Calculated properties

When SrCaAg2Cu2Si4 (C222) is calculated with r2SCAN meta-GGA, the average volume per atom is 18 Å^3/atom.
We ran r2SCAN meta-GGA on Ga2SeI4 (I4/mmm) and found that its average volume per atom is 38 Å^3/atom.
We ran GGA-PBEsol on Ru2Si3 (P63/mmc) and found that its average volume per atom is 15 Å^3/atom. Experiment gives Ru2Si3 (P-4c2) a volume of 13.47 Å³/atom (diffraction).
We ran GGA-PBEsol on Pb3CdSe2Te2 (R-3m) and found that its average volume per atom is 29 Å^3/atom.
When Lu2Ti2O7 (lutetium titanate) (C2/m, #12) (under uniaxial strain of +3% in the [001] direction) is calculated with GGA-PBEsol, the average volume per atom is 14 Å^3/atom.
When Ti2SiN (R-3m) is calculated with MS-PBEl, the average volume per atom is 13 Å^3/atom.
When Ca2MnN2 (calcium manganese nitride) (C2/m, #12) is calculated with GGA-PBEsol (remark: not the ground state), the average volume per atom is 15 Å^3/atom.
We ran r2SCAN+D3(BJ)-ATM on Rb3Ag2I5 (rubidium silver iodide) (Immm, #71) and found that its average volume per atom is 39 Å^3/atom.
We ran PET-OMAD-S (machine-learned potential) on ordered Cs1.5Rb0.5NaSb (P3m1, #156) and found that its average volume per atom is 43 Å^3/atom.
When Mg2CdHgZnTe5 (Cm) is calculated with SevenNet-l3i5 (machine-learned potential), the average volume per atom is 34 Å^3/atom.
When CdHgTe2 (P-4m2) (at 8 GPa) is calculated with HSE06 hybrid DFT, the average volume per atom is 31 Å^3/atom.
We ran r2SCAN meta-GGA on ordered In0.8Ga0.2As0.8Sb0.2 (R3m, #160) and found that its average volume per atom is 29 Å^3/atom.
We ran GGA-PBEsol on intermetallic Y2NiZn (P4/mmm, #123) and found that its average volume per atom is 20 Å^3/atom.
When As2Se3 (arsenic triselenide) (P-3m1, #164) (at 1 GPa) is calculated with PBEsol+D3, the average volume per atom is 23 Å^3/atom. In experiments on As2Se3 (P21/c) at ambient pressure, the volume is 25.93 Å³/atom (diffraction).
When Ca2CO4 (Pnma, #62) is calculated with MACE-MPA-0+D3(BJ) (machine-learned potential), the average volume per atom is 12 Å^3/atom.
We ran HSE06 hybrid DFT on PbSnTeSe (P2_1/m, #11) and found that its average volume per atom is 31 Å^3/atom.